SnCu2Y [Fm-3m, #225]
functional: PET-MAD-S 1.6 (machine-learned potential)
volume: 18.0 Å³ per atom

SnSr2F8 [C2/m, #12]
functional: r²SCAN
volume: 15.8 Å³ per atom

CuSrLiCl3F3 [P1, #1]
functional: GGA-PBEsol
remark: not the ground state; doubtful
volume: 16.9 Å³ per atom

Pb2CdSnSe4 [R-3m]
functional: GGA-PBEsol
volume: 26.3 Å³ per atom

Bi4Te4I3Cl [Cm, #8]
functional: PET-OMat-S+D3(BJ) (machine-learned potential)
volume: 36.4 Å³ per atom

Zn2Pd3Nb [P4/mmm, #123]
functional: MACE-MPA-0 (machine-learned potential)
volume: 15.1 Å³ per atom

IrIn6 [P4/mmm]
functional: HSE
volume: 24.1 Å³ per atom

In3NaP2Te2 [P-4m2, #115], (001) biaxial strain, ε = -3%
functional: CHGNet 0.3.0+D3(BJ) (machine-learned potential)
volume: 30.7 Å³ per atom

ordered CdS0.25Se0.75 [Cm, #8]
functional: Stillinger-Weber (force field)
volume: 26.9 Å³ per atom

zinc-blende MgSe [F-43m], at 0.5 GPa
functional: AM05
volume: 26.7 Å³ per atom

ordered GaTe0.5S0.5 [P63mc, #186], (0001) biaxial strain, ε = +2.4%
functional: MACE-MPA-0+D3(BJ) (machine-learned potential)
volume: 26.7 Å³ per atom

zinc-blende indium phosphide [F-43m, #216]
functional: Vashishta (force field)
volume: 25.3 Å³ per atom
observed: volume 25.41 Å³/atom (diffraction)

AlTi3C [Pm-3m, #221], +2.25% uniaxial deformation along [110]
functional: GGA-PBEsol
volume: 14.4 Å³ per atom

NbAlPbSrO6 [F-43m, #216]
functional: HSE
volume: 11.9 Å³ per atom

MgLaScCd [Imm2]
functional: GGA-PBEsol
volume: 25.6 Å³ per atom

Cd2OS [P3m1], at 1 GPa
functional: LDA
volume: 19.5 Å³ per atom

HfAgKF6 [P312, #149]
functional: optB88-vdW
volume: 18.0 Å³ per atom

InSbF6 [C2/m, #12]
functional: GGA-PBEsol
volume: 18.3 Å³ per atom

ZnRu3V2 [P4/mmm, #123], -2.4% uniaxial deformation along [001]
functional: HSE12
volume: 13.1 Å³ per atom

Ta3MoW4 [P4/mmm]
functional: PET-OMAD-S (machine-learned potential)
volume: 16.3 Å³ per atom

Al4In3Sb7 [R3m, #160]
functional: SOGGA11
volume: 32.0 Å³ per atom

TiZrHfS6 [P3m1, #156], -0.75% uniaxial deformation along [11-20]
functional: r2SCAN+D3(BJ)
volume: 21.3 Å³ per atom

BiNi6V [P4/mmm, #123]
functional: N12
volume: 12.2 Å³ per atom

CoFe2Ge [C2/m, #12]
functional: r2SCAN+rVV10
volume: 12.1 Å³ per atom

RbBC [P63/mmc, #194]
functional: GGA-PBEsol
volume: 12.5 Å³ per atom

ordered Mg0.5Zn0.5O [R3m, #160], (10-10) biaxial strain, ε = +2.4%
functional: MS-B86bl
volume: 12.5 Å³ per atom

PbMgSSe [P63mc], at 1 GPa
functional: r2SCAN+rVV10
volume: 26.4 Å³ per atom

GaIn2NaI4 [P2/m, #10], -0.75% uniaxial deformation along [001]
functional: TM
remark: doubtful: the differences between the cells may be largely numerical noise or rounding
volume: 36.7 Å³ per atom

Sn2Se3 [C2/m]
functional: r2SCAN+rVV10
volume: 26.0 Å³ per atom

yttrium hafnate (Y2Hf2O7) [C2/m, #12]
functional: HSE
volume: 16.2 Å³ per atom

Ga4CdP4Se [R3m, #160], +1% uniaxial deformation along [0001]
functional: MACE-MPA-0 (machine-learned potential)
volume: 22.5 Å³ per atom

Cs2TeBr4I2 [I4/mmm, #139]
functional: LDA
volume: 35.6 Å³ per atom